crystal; space group; system; measured; theory; remark; magnetic moment [μB/atom]
V2Mn3 intermetallic; I4/mmm; cell parameters taken from V2Ru3; -; PBEsol+SOC; doubtful; 0.56
Fe3Ga intermetallic; Immm; +2% [010] uniaxial strain, lateral dimensions fixed; -; LDA (VWN); -; 1.69
TlMoOCl4; C2; (100) biaxial strain, ε = -0.75%; -; r2SCAN; -; 0.14
TiVBr6 (titanium vanadium bromide); P-31m; -; -; r2SCAN+D3(BJ); -; 0.00
FeMnO3 (iron manganese oxide); R-3; -; -; LDA; -; 0.20
HfCoNiIn; I-4m2; -; -; WC; -; 0.12
Ti3NbMoSi3; P4mm; on the lattice of Ti3NbMoAl3; -; r2SCAN; -; 0.19
MoCs2OBr5; I4mm; cell parameters taken from Cs2MoOCl5; -; LDA; -; 0.11
CrFeCoSn intermetallic; F-43m; -; -; OFR2; doubtful: the cells may be in different spin or electronic states, so their differences needn't come from the stated change; 1.69
MnCaSi2O6; R-3; -1% axial strain in the [11-20] direction; -; HSE06; -; 0.50
BaRhCl6 (barium rhodium chloride); R-3m; -; -; AM05; -; 0.07
TiCo2Al2; I4/mmm; at 4 GPa; -; r2SCAN; -; 0.67
CrFe2Pd2 intermetallic; I4/mmm; -; -; HSE06; -; 2.03
CoB (cobalt monoboride); P6_3/mmc; cell parameters taken from IrB; -; MS2; doubtful; 0.04
CrCo2Al intermetallic; Fm-3m; (001) biaxial strain, ε = +1%; unstrained CrCo2Al (L2_1, Fm-3m): saturation moment per atom 0.375 μB (polycrystal, annealed 1200 K, 24 h); HSE06; -; 0.75
Mn2CoAl; F-43m; -; saturation moment per atom 0.4825 μB (polycrystal, spontaneous magnetisation from isotherms at 2 K up to 10 T); r2SCAN; doubtful: the run may have ended in a false, metastable or unconverged electronic or spin state; 2.00
ZrMn2O6 (zirconium manganese oxide); P-31m; 10 GPa; -; SCAN+rVV10; not the ground state; 0.67
L12 PtNi3; Pm-3m; -; saturation moment per atom 0.415 μB (Cu3Au type, 0 K, ordered state); optB86b-vdW+SOC; -; 0.54
V4FeCo5Al2 intermetallic; I4/mmm; -; -; AM05; -; 0.52
Cs2PuCl6 (dicesium hexachloroplutonate); P-3m1; (11-20) biaxial strain, ε = +2.4%; -; PBEsol; -; 0.44
Rh2Au3 intermetallic; I4/mmm; -; -; PBEsol+SOC; -; 0.23
CoZrF6; R-3; at 3 GPa; -; r2SCAN+rVV10; -; 0.38
CoNiTe2O2; P4mm; -; -; OFR2; -; 0.15
NaMnSb (sodium manganese antimonide); P4/nmm; -1.5% axial strain in the [100] direction; -; r2SCAN; -; 0.00
AgMn2InTe4; I-42m; +0.75% biaxial strain in the (001) plane; -; HSE06; -; 0.00
Ca3FeCu2O6; C2/m; -; -; LDA+SOC; -; 0.28
Sc2Mn3Ir; R-3m; -; -; mBEEF; doubtful; 0.71
YCoSi (yttrium cobalt silicide); P4/nmm; -; -; mBEEF; -; 0.01
WTiS2Te2; P-6m2; -; -; r2SCAN+rVV10; -; 0.02
SrMoF6 (strontium molybdenum fluoride); I4/m; +2% [110] uniaxial strain, lateral dimensions fixed; -; HSE06; -; 0.25
MgLaMn2Al intermetallic; I-4m2; -; -; HSEsol; doubtful: it relaxed to a cell whose proportions differ from the given one's by over 8%; 1.76
NbMnRuIr; F-43m; -0.5% biaxial strain in the (111) plane; -; PBEsol; -; 1.18